Simulation summary

crystal & space group & experiment & theory & volume [Å³/atom] \\
\hline
Cs$_4$CuO$_4$ & P$\bar{4}$2$_1$c & - & r2SCAN & 25.6 \\
NaNi$_2$AlO$_6$ & C2/m & - & r2SCAN+rVV10 & 11.1 \\
CsLaHf$_2$S$_6$ & P$\bar{3}$1m & - & r2SCAN & 33.1 \\
Cs$_3$W$_2$Cl$_9$ & R3m & Cs3W2Cl9 (P63/mmc): volume = 28.83 Å³/atom (diffraction) & r2SCAN+U+rVV10 & 28.9 \\
Cu4NiO5 & I4/m & - & r2SCAN & 9.7 \\
Na2FeSe2 & Ibam & - & r2SCAN+rVV10 & 22.6 \\
RbSb & P212121 & volume = 42.17 Å³/atom (diffraction) & r2SCAN+rVV10 & 41.9 \\
LaCrSb$_2$ & P4/nmm & - & PBE & 26.2 \\
NaAs & P2$_1$2$_1$2$_1$ & - & HSEsol & 23.7 \\
CuCoF$_6$ & P2$_1$/c & - & r2SCAN+U & 11.5 \\
SrPbU$_2$O$_8$ & R$\bar{3}$m & - & r2SCAN+rVV10 & 13.8 \\
Rb$_2$TlCrF$_6$ & Fm$\bar{3}$m & - & r2SCAN+U & 18.4 \\
BiCuGa$_2$Te$_2$ & I$\bar{4}$m2 & - & HSE06 & 29.1 \\
NaBa$_2$IrO$_6$ & Fm$\bar{3}$m & - & r2SCAN & 14.2 \\
NaRhI4 & P2/c & - & r2SCAN+rVV10 & 33.1 \\
ScOs$_2$Ga & Fm$\bar{3}$m & - & PBE & 15.4 \\
YPaPt$_2$ & Pmmn & - & PBEsol & 21.7 \\
SrCaAs & I4/mmm & - & r2SCAN+rVV10 & 29.6 \\
Nb$_3$TeBr$_4$Cl$_3$ & P3m1 & - & r2SCAN+rVV10 & 26.2 \\
La$_2$Ac$_2$N$_2$Te$_3$ & C2/m & - & r2SCANh & 30.6 \\
LiVF$_3$ & R$\bar{3}$ & - & r2SCAN+U & 10.8 \\
CoOsAs$_4$ & C2/m & - & r2SCAN & 16.2 \\
NaCaY$_2$F$_9$ & P6$_3$ & - & r2SCAN & 12.5 \\
ZnAl7 & Fm-3m & - & r2SCAN & 15.8 \\